Calculated properties

## MgZnBi4Se8 (space group R3m)
r²SCAN results
hole mass (harmonic mean over directions): 0.531 m_e

## PbSbSe2I (space group C2/m), at 3 GPa
HSE06 results
calculated band gap: 1.3 eV

## MgTe2O5 (space group C2/c)
r²SCAN results
volume: 14 Å³/atom
measured: MgTe2O5 (Pbcn): volume 14.44 Å³/atom (295 K, diffraction)

## CrIr3Ru2 (space group Amm2), -1.5% [010] uniaxial strain
vdW-DF3-opt1 results
density of states within about 0.2 eV of the Fermi level: 0.766 states/eV per atom